DFT results

r2SCAN, with independent particles gives Fe3 Ga1 Ge2 (P6/mmm, #191) an imaginary refractive index k of the film at 365 nm of 2.43 and a real part of the film's complex refractive index at 365 nm of 2.73.

HSE06 predicts that As1 Cu1 Ge1 Te1 (Pmn21, #31) has a theoretical band gap of 0.0 eV.

r2SCAN+rVV10 predicts that Pb1 Te3 (P21/m, #11) has an average volume per atom of 36 Å^3/atom.

r2SCAN+rVV10 gives K1 La1 Nb2 O7 (Amm2, #38) a net magnetization of 0.0 μB/atom.

HSE06 predicts that Mn2VO5 (Pnma) has a theoretical smallest direct gap of 2.34 eV.

r2SCAN gives Ca2BN (Pnma) a formation energy from the elements of -0.7 eV atom⁻¹.

r2SCAN predicts that BaSiN2 (Cmce) has a compression modulus of 103 GPa.

r2SCAN gives pyrochlore lutetium stannate a formation energy from the elements of -2.8 eV atom⁻¹.

rev-vdW-DF2 predicts that Ba7In3O2 (Cmmm) has a net magnetization of 0.0 μB/atom.

a thermal average over PBEsol's bands (fitted to HSE06's) gives pyrite-type CdS2 a hole transport effective mass m*σ from HSE06 bands of 0.575 m_e.

Experimentally, Ag4 Ge2 Hg1 S7 (Cc) has a volume of 22.32 Å³/atom (diffraction). r2SCAN predicts that Ag4 Ge2 Hg1 S7 (Cc, #9) has an average volume per atom of 23 Å^3/atom.

r2SCAN predicts that C3 Sc4 (I-43d, #220) has a high-frequency dielectric constant ε∞ (r2SCAN) of 16.19.